Calculated properties

## V3Ti5C2N2 (Cm, No. 8)
PET-OMat-S (machine-learned potential) results
volume per atom: 12 Å³ per atom

## L21 Fe2MnSi
r2SCAN results
volume per atom: 11 Å³ per atom
measured: volume 10.92 Å³/atom (diffraction)

## PtNa2I6 (R-3, No. 148)
PET-OMat-S+D3(BJ) (machine-learned potential) results
volume per atom: 33 Å³ per atom

## Ti2V2C3 (C2/m)
GFN1-xTB (tight binding) results
volume per atom: 10 Å³ per atom